With PET-OMat-S (machine-learned potential), we obtain for alpha-VIr (Cmmm) (+2.4% uniaxial strain along [010], other dimensions held) a lowest zone-center optical phonon frequency (negative if imaginary) of 100.2 1/cm. Calculations on Zn4ScCa (Pmmm) (-1% biaxial strain in the (001) plane) with DFT-r2SCAN yield a lowest zone-center optical phonon frequency (negative if imaginary) of 95.26 1/cm. Calculations on AlGa4N2As3 (R3m) with DFT-r2SCAN yield a lowest zone-center optical phonon frequency (negative if imaginary) of 49.82 1/cm. With rev-vdW-DF2, we obtain for SiC (Cmmm) (at 9 GPa) a lowest zone-center optical phonon frequency (negative if imaginary) of 223.4 1/cm. Calculations on Ti3Te2Se (R32) (on the lattice of Zr3Te2Se) with DFT-r2SCAN yield a lowest zone-center optical phonon frequency (negative if imaginary) of 31.93 1/cm. With CHGNet 0.3.0 (machine-learned potential), we obtain for ZnCuSr2O4 (P4/mmm) (+2% biaxial strain in the (001) plane) a lowest zone-center optical phonon frequency (negative if imaginary) of 39.30 1/cm. With PET-MAD-S 1.6 (machine-learned potential), we obtain for Cu2SnS3 (Cc) (at 3 GPa) a lowest zone-center optical phonon frequency (negative if imaginary) of 48.85 1/cm. Calculations on Al7As2Sb5 (R3m) (-1% uniaxial strain along [11-20]) with DFT-HSE06 yield a lowest zone-center optical phonon frequency (negative if imaginary) of 33.26 1/cm. With HSE06+D3, we obtain for BaSeSO6 (R3) (+1.6% biaxial strain in the (0001) plane) a lowest zone-center optical phonon frequency (negative if imaginary) of 30.46 1/cm. Calculations on ordered Ga2.5Al0.5N2As (P3m1) with DFT-PBEsol yield a lowest zone-center optical phonon frequency (negative if imaginary) of 37.41 1/cm. With DFT-PBEsol, we obtain for AuV (P4/nmm) (at 8 GPa) a lowest zone-center optical phonon frequency (negative if imaginary) of 107.5 1/cm. Calculations on CuPtCaSi2 (I-4m2) with DFT-HSE06 yield a lowest zone-center optical phonon frequency (negative if imaginary) of 93.43 1/cm. Calculations on Al3NP2 (P3m1) (-2% biaxial strain in the (0001) plane) with DFT-PBEsol yield a lowest zone-center optical phonon frequency (negative if imaginary) of 82.54 1/cm. With SOGGA, we obtain for In5As4Sb (I-4m2) (+2.4% uniaxial strain along [001], other dimensions held) a lowest zone-center optical phonon frequency (negative if imaginary) of 34.43 1/cm. With DFT-PBEsol, we obtain for YAlO3 (Imma) (-3% uniaxial strain along [100]) a lowest zone-center optical phonon frequency (negative if imaginary) of 105.8 1/cm, an average high-frequency dielectric constant of 4.267 and a n_avg (long-wavelength limit, mean over directions) of 2.066. Experiment gives unstrained YAlO3 (Pnma) a refractive index of 1.95. Experiment gives unstrained YAlO3 (orthorhombic distorted perovskite (Pbnm), Pnma) an electronic permittivity of 3.7 (single crystal, along c, 300 K, spectroscopic ellipsometry). With DFT-PBEsol, we obtain for Ni2AgIn3 (Cmmm) a lowest zone-center optical phonon frequency (negative if imaginary) of 64.31 1/cm, an electron-phonon coupling constant λ of 0.280 and an electron mean free path at 300 K of 12.44 nm. Calculations on SnPb4STe4 (R-3m) (+2% biaxial strain in the (10-10) plane) with PET-OMAD-S (machine-learned potential) yield a lowest zone-center optical phonon frequency (negative if imaginary) of 19.56 1/cm. With DFT-r2SCAN, we obtain for Sc2MgSiO6 (R-3) a lowest zone-center optical phonon frequency (negative if imaginary) of 215.5 1/cm, an average κL at 300 K of 10.38 W/m·K, a κph(300 K) perpendicular to the c axis of 10.98 W/m·K, a lattice contribution to the c-axis thermal conductivity at 300 K of 9.161 W/m·K and a directionally averaged lattice thermal conductivity at 300 K without isotope scattering of 10.41 W/m·K. With PET-MAD-S 1.6 (machine-learned potential), we obtain for TiNb2C3 (Immm) a lowest zone-center optical phonon frequency (negative if imaginary) of 150.0 1/cm. Calculations on Ta2NbWS6 (R3) with DFT-PBEsol yield a lowest zone-center optical phonon frequency (negative if imaginary) of 92.14 1/cm. Calculations on ordered K0.5Rb0.5O (Imm2) with DFT-r2SCAN yield a lowest zone-center optical phonon frequency (negative if imaginary) of 115.2 1/cm, an average κL at 300 K of 2.415 W/m·K and a directionally averaged lattice thermal conductivity at 300 K without isotope scattering of 2.418 W/m·K. With r²SCAN+D3(BJ), we obtain for InYS3 (Cmc2_1) (on the lattice of ScInS3) a lowest zone-center optical phonon frequency (negative if imaginary) of 38.00 1/cm. Calculations on CuAuCa4 (I422) (+2% biaxial strain in the (001) plane, other dimensions held) with DFT-r2SCAN yield a lowest zone-center optical phonon frequency (negative if imaginary) of -45.60 1/cm. With PET-OMat-S (machine-learned potential), we obtain for Sn2Pb3CdS6 (Pm) (at 3 GPa) a lowest zone-center optical phonon frequency (negative if imaginary) of 33.13 1/cm.